First-principles data

* ordered In₀.₅Al₀.₅N(110) surface (space group I-42d, #122), 8.2 Å film: BLYP ionization energy 4.98 eV
* arsenic telluride (space group C2/m, #12), ultrathin sheet, 2 layers: PBE+D3(BJ) calculated band gap 0.52 eV; vs experiment: bulk As2Te3 (C2/m): band gap 1.0 eV (298 K)
* C54 TiGe2 (space group Fddd), (010) surface, 8.5 Å film: vdW-DF2 density of states within about 0.2 eV of the Fermi level 0.581 states/eV per atom
* CaAu2Cd (space group Fm-3m), (110) surface, 4.9 Å film: DFT (r2SCAN) mean distance to the nearest neighbour 2.909 Å, distance between the film's outermost nuclei 2.740 Å, shortest distance between two atoms 2.887 Å
* CoNiGeSi(100) surface (space group P2₁, #4), 9.1 Å film: DFT (PBE) work function 4.53 eV
* rock-salt potassium chloride(110) surface, 13.3 Å film: rSCAN calculated smallest direct gap 5.093 eV; vs experiment: bulk KCl (Fm-3m): band gap 8.5 eV
* Al3PAs2 (space group Imm2): DFT (PBE) hole mass (harmonic mean over directions) 0.268 m_e, shear modulus (Hill average) 42.19 GPa, Young's modulus (Hill average) 106.0 GPa
* Cs₂ZnS₂O₆ (space group R-3m, #166): DFT (PBEsol) formation energy -1.61 eV/atom
* InGaAlBSb₄ (space group Cm, #8): PET-MAD-S 1.6 (machine-learned potential) volume 27.5 Å³/atom
* Ti₃VO₈ (space group Cm, #8): TPSS largest spin moment on one atom 0.912 μB
* MgLa₂O₄ (space group I4/mmm, #139): DFT (PBEsol) (remark: doubtful) hole mass (harmonic mean over directions) 1.731 m_e
* TaWMo2P4 (space group Amm2): DFT (r2SCAN) density of states within about 0.4 eV of the Fermi level 0.429 states/eV per atom
* Ca₃BN₃(110) surface (space group P4/mmm, #123), 12.5 Å film: HSE06@PBE calculated band gap 1.68 eV
* antiferrodistortive strontium titanate(100) surface, 5.5 Å film: DFT (PBE) calculated band gap 3.17 eV; vs experiment: bulk SrTiO3 (perovskite, I4/mcm): band gap 3.22 eV (single crystal, 8 K, photoluminescence)
* InAlPSb (space group R3m), As substituting for P, 1 in 7: PBE+D3 density of states within about 0.4 eV of the Fermi level 0.097 states/eV per atom
* HgZn₂S₃ (space group P6₃mc, #186), indium on the mercury site, 1 in 6: PW91 calculated widest gap near the Fermi level 0.529 eV, calculated gap between filled and empty levels 0.000 eV
* Pt₃Al (space group I4/mcm, #140), germanium on the aluminum site, 1 in 8: DFT (PBE) substitution energy 1.48 eV
* ordered WS₁.₇₅Te₀.₂₅ (space group P3m1, #156), neutral missing sulfur atom (site 7 of 7), 36-atom cell: PBE+D3(BJ) mean outward shift of the defect site's first shell of neighbours -0.033 Å, largest shift of a host atom 0.039 Å
* Nb2AsP (space group Imm2), (100) surface, 10.1 Å film: PW91 density of states within about 0.2 eV of the Fermi level 0.605 states/eV per atom
* LaPt₅ (space group P6/mmm, #191), neutral platinum self-interstitial, 36-atom cell, La-rich: PET-OMAD-S (machine-learned potential) formation energy 1.21 eV
* ordered GaSe₀.₅S₀.₅ (space group R3m, #160), ultrathin sheet, 2 layers: HSE06@PBE calculated band gap 2.46 eV
* Fe₂Co₂Ni(001) surface (space group C2/m, #12), 10.9 Å film: vdW-DF-C09 net magnetic moment 1.89 μB/atom
* TiSnSe4 (space group Pmn21): optB88-vdW density of states within about 0.4 eV of the Fermi level 0.396 states/eV per atom
* ordered Hf₀.₁₂₅Zr₀.₈₇₅N (space group C2/m, #12), neutral missing zirconium atom (site 4 of 4), 32-atom cell, from the pure elements: DFT (r2SCAN) (remark: doubtful) formation energy 2.29 eV